| compound | space group | system | measured | method | result |
|---|---|---|---|---|---|
| Ni1 O3 Rb2 | No. 12 | - | - | r2SCAN+U | density 4.03 g/cm³; energy above competing phases 62 meV/atom |
| Ni8 Y1 | No. 139 | - | - | PBE | magnetic moment 0.35 μB/atom |
| Pt4 Rb1 Si1 | No. 63 | spin polarization neglected | - | r²SCAN | density 12.62 g/cm³; cohesive energy 5.14 eV/atom; states at Fermi level 0.39 per eV per atom |
| cubic double perovskite Sr2MnMoO6 | - | - | Sr2MnMoO6 (P21/c): ordered moment 4.17 μB (for Mn, 1.8 K, neutron powder diffraction) | HSE06 | largest atomic moment 4.14 μB; magnetisation 0.00 T |
| Al2 Ge2 Yb1 | No. 164 | - | volume 21.34 Å³/atom (293 K, diffraction) | r²SCAN | volume 20.8 Å³/atom |
| F8 In1 Pa1 | No. 81 | - | - | r2SCAN+rVV10 | formation energy -3.56 eV/atom |
| dicalcium lead tetraoxide | No. 55 | - | - | r²SCAN | magnetic moment 0.00 μB/atom |
| Al1 Hf1 Ir1 | No. 62 | - | - | r²SCAN | density 12.93 g/cm³; energy above competing phases -62 meV/atom; cohesive energy 6.71 eV/atom; states at Fermi level 0.43 per eV per atom |
| VSiO3 | R-3 | - | - | r2SCAN+U | density 4.61 g/cm³ |
| anhydrous beryllium sulfate | No. 9 | - | - | PBE0 | magnetic moment 0.00 μB/atom |
| C1 Ca2 Fe1 | No. 71 | - | - | r2SCAN+rVV10 | volume 24.2 Å³/atom |
| Br6 K3 N1 | No. 12 | - | - | DD-r2SCANH with spin-orbit coupling | excess of the least direct gap over the band gap by DD-r2SCANH 0.00 eV |
| europium(II) carbodiimide | No. 62 | - | - | r²SCAN | density 4.96 g/cm³; cohesive energy 5.78 eV/atom |
| Mo3Se4S2 | Cmcm | - | - | HSE06 | calculated band gap 1.56 eV |
| Be2 Hf1 Ni3 | No. 191 | - | - | r²SCAN | density 9.20 g/cm³; energy above competing phases 15 meV/atom; cohesive energy 5.11 eV/atom; states at Fermi level 0.40 per eV per atom |
| Ge3 Se1 Te2 | No. 8 | - | - | r2SCAN+D4 | volume 26.5 Å³/atom |
| manganese ditelluride | No. 58 | - | MnTe2 (pyrite, Pa-3): ordered moment 5 μB (for Mn) | r2SCAN+rVV10 | largest atomic moment 4.28 μB; magnetisation 0.00 T; size of the spin polarisation at Fermi level 0.0 %; lead of parallel spins over the best other order -63.4 meV per magnetic atom |
| Cu2 Mg2 S1 Se2 | No. 164 | spin polarization neglected | - | HSEsol | calculated band gap 1.74 eV |
| Bi1 Ge1 Te3 | No. 162 | - | - | r2SCAN+D4 | magnetic moment 0.00 μB/atom |
| KBeAs | P63/mmc | - | - | r2SCAN+rVV10 | formation energy -0.54 eV/atom |
| Ce2 In8 Pd1 | No. 123 | - | - | PBE | shear modulus 33.5 GPa; Young's modulus 84 GPa |
| As1 Ge1 Na1 O5 | No. 1 | - | - | r²SCAN | volume 11.0 Å³/atom |
| Ni4Be4P | P63/mmc | - | - | r²SCAN | magnetic moment 0.00 μB/atom |
| B1 Co1 Mg1 O4 | No. 74 | - | - | r2SCAN+U | volume 7.8 Å³/atom |
| NdMg7 | P4/mmm | - | - | PBE | volume 24.6 Å³/atom |
| Co2 Mn1 O4 Zn1 | No. 166 | - | - | r2SCAN+U+rVV10 | volume 9.9 Å³/atom |
| Ca1 Cd1 Na1 Pt2 | No. 59 | - | - | r²SCAN | magnetic moment 0.00 μB/atom |
| PrPt3B | P4mm | - | - | PBE | formation energy -0.85 eV/atom |
| Cu2GeTe3 | Imm2 | - | - | HSE06 | volume 27.1 Å³/atom |
| orpiment (diarsenic trisulfide) | - | - | density 3.49 g/cm³ (orpiment, from X-ray cell) | r2SCAN+D4 | density 3.41 g/cm³; energy above competing phases -26 meV/atom |
| lithium osmate | No. 173 | - | - | r²SCAN | magnetic moment 0.00 μB/atom |
| K1 Mn1 O4 Rb2 | No. 44 | - | - | r2SCAN+U | volume 20.2 Å³/atom |